Q: What does r2SCAN+rVV10 give for MgMnVTe3 (R3m)?
A: The volume is 27 Å³/atom.

Q: What does GGA-PBE give for ordered DyOBr0.5Cl0.5 (P4/nmm, #129)?
A: The volume is 20 Å³/atom.

Task: estimate the r2SCAN+U result for CrNbF6 (I4/m, #87).
Answer: volume 16 Å³/atom
As measured, CrNbF6 (I4/mmm) has a volume of 16.22 Å³/atom (293 K, diffraction).

Task: estimate the GGA-PBE result for Cs5Ag2F8 (Immm, #71).
Answer: volume 27 Å³/atom

Task: estimate the GGA-PBE result for YOS (I4/mmm).
Answer: volume 18 Å³/atom

Task: estimate the r2SCAN+U+rVV10 result for KF (Fm-3m, #225).
Answer: volume 18 Å³/atom
Experiment gives it a volume of 19.11 Å³/atom (diffraction).

Task: estimate the r²SCAN result for BaBeSi2O6 (P2_1, #4).
Answer: volume 12 Å³/atom

Task: estimate the r2SCAN+rVV10 result for Y2Bi4Se9 (P-3m1).
Answer: volume 29 Å³/atom

Task: estimate the GGA-PBE result for BaBe2N2 (I4/mcm, #140).
Answer: volume 14 Å³/atom

Task: estimate the r2SCAN+rVV10 result for Au3InSe4 (Ibam, #72).
Answer: volume 26 Å³/atom

Q: What does r2SCAN+rVV10 give for RhSbSe (P2_13, #198)?
A: The volume is 20 Å³/atom.

Q: What does r²SCAN give for YReSi (Pnma, #62)?
A: The volume is 19 Å³/atom.

Task: estimate the GGA-PBEsol result for SiO2 (I-4m2).
Answer: volume 21 Å³/atom
In experiments on SiO2 (P3121), the volume is 12.58 Å³/atom (diffraction).

Task: estimate the r2SCAN+rVV10 result for Na2Cd(SO4)2·2H2O (P2_1/c, #14).
Answer: volume 10 Å³/atom
As measured, it has a volume of 10.84 Å³/atom (diffraction).

Q: What does r2SCAN+rVV10 give for ScF3 (P6_3/mmc, #194)?
A: The volume is 15 Å³/atom.
When ScF3 (Pm-3m) is measured, the volume is 16.15 Å³/atom (300 K, diffraction).

Q: What does r²SCAN give for Li4In (C2/m)?
A: The volume is 18 Å³/atom.

Q: What does r²SCAN give for VSiP (C2/m, #12)?
A: The volume is 14 Å³/atom.

Q: What does r2SCAN+rVV10 give for TaO2Cl (P2_1/m, #11)?
A: The volume is 18 Å³/atom.

Q: What does r2SCAN+U give for MnFeF6 (P2_1/c, #14)?
A: The volume is 13 Å³/atom.

Task: estimate the r2SCAN+rVV10 result for K2RuTaO6 (Fm-3m, #225).
Answer: volume 12 Å³/atom

Task: estimate the r2SCAN+D4 result for Cl2O3 (P2_1, #4).
Answer: volume 18 Å³/atom

Task: estimate the r2SCAN+U result for Sr5LaFeO8 (I4mm, #107).
Answer: volume 16 Å³/atom

Q: What does r2SCAN+rVV10 give for 2H-TaSe2 (P6_3/mmc, #194)?
A: The volume is 22 Å³/atom.
As measured, TaSe2 (P63/mmc) has a volume of 21.58 Å³/atom (diffraction).

Task: estimate the r2SCAN+rVV10 result for TaTe2 (Cm, #8).
Answer: volume 27 Å³/atom
In the lab, TaTe2 (C2/m) shows a volume of 26.32 Å³/atom (diffraction).